Simulation summary

As measured, unstrained Ga2O3 (beta, monoclinic, C2/m) has a band gap of 4.85 eV. With DFT-PBEsol, we obtain for beta-Ga₂O₃ [C2/m] (under uniaxial strain of +2% in the [010] direction, other dimensions fixed) a calculated bandgap energy of 2.05 eV.